* copper ruthenium oxide (CuRu2O6) in P4_2/mnm: DFT (r2SCAN) (remark: may be too low, without LO-TO splitting) max. phonon frequency 745 1/cm
* BiCrTeO6 in P-31c, at 300 K: r2SCAN+U frequency at 50% cumulative lattice thermal conductivity for 100 nm grains 96 1/cm, frequency at 90% cumulative lattice thermal conductivity for 100 nm grains 332 1/cm
* Nd2O2Te in I4/mmm, 600 K: DFT (r2SCAN) frequency at 50% cumulative lattice thermal conductivity for 100 nm grains 85 1/cm, frequency at 90% cumulative lattice thermal conductivity for 100 nm grains 404 1/cm
* TcO3F in P2_1/c, conduction electrons: HSE06 + spin-orbit coupling maximum S²σ/τ at 300 K 9.2 ×10¹⁰ W/(m K² s), maximum S²σ/τ at 600 K 15 ×10¹⁰ W/(m K² s), maximum S²σ/τ at 900 K 16 ×10¹⁰ W/(m K² s)
* zinc gallium selenide (ZnGa2Se4) in P-42m, mobile holes (h⁺): HSE06 + spin-orbit coupling (S²σ/τ)_max at T = 300 K subject to abs(S) ≥ 100 μV/K 12 ×10¹⁰ W/(m K² s)
* Li6MgCl8 Suzuki phase: DFT (r2SCAN) 1D u_rms(Li) at 0 K 0.107 angstrom, 1D u_rms(Mg) at 0 K 0.060 angstrom, 1D u_rms(Cl) at 0 K 0.059 angstrom
* silver manganese chromium sulfide (AgMnCrS4) in Imma: DFT (r2SCAN) total magnetic moment per atom 0.86 μ_B/atom
* Zr-Rh-Bi compound ZrRhBi in F-43m, conduction electrons: r2SCAN + spin-orbit coupling (remark: The undoped crystal's own electrons and holes change the coefficient by 10 μV/K or more up to 10¹⁸ per cm³ at 900 K, and the second set's often at heavier doping and lower temperature too. Those values hang on the gap, and on giving electrons and holes the same relaxation time. HSE06 gives these bands a gap of 1.25 eV) S (900 K, doping 1e+18 cm⁻³) -447 μV K⁻¹, S (900 K, doping 1e+19 cm⁻³) -600 μV K⁻¹, S (900 K, doping 1e+20 cm⁻³) -408 μV K⁻¹, S (900 K, doping 1e+21 cm⁻³) -213 μV K⁻¹
* ZnBeS2 in Cm: DFT (r2SCAN) average phonon frequency of the Zn atoms 158 1/cm, average phonon frequency of the Be atoms 475 1/cm, average phonon frequency of the S atoms 288 1/cm
* molybdenum telluride (MoTe2) in P-6m2: r2SCAN+rVV10 (remark: without LO-TO splitting) top zone-centre optical mode 294 1/cm; vs lab value: MoTe2 (P63/mmc): highest zone-centre phonon = 290 cm⁻¹ (micro-Raman)
* chalcopyrite InGaP2 in I-42d: DFT (r2SCAN) dω/dP of the highest-frequency phonon 7.0 cm-1/GPa, mode Grüneisen parameter γ of the highest optical phonon 1.45, minimum of −∂ln ωi/∂ln V over modes with ωi ≥ 50 cm-1 -0.9, B 77 GPa
* Heusler Co2FeGe in Fm-3m: DFT (r2SCAN) max. phonon frequency 291 1/cm, centroid of the phonon DOS 211 1/cm, ΘD from the first moment of the phonon DOS 404 K, widest phononic band gap 0 1/cm, vibrational energy at 0 K 39.2 meV/atom, gravimetric heat capacity at constant volume (298 K) 0.370 J/g·K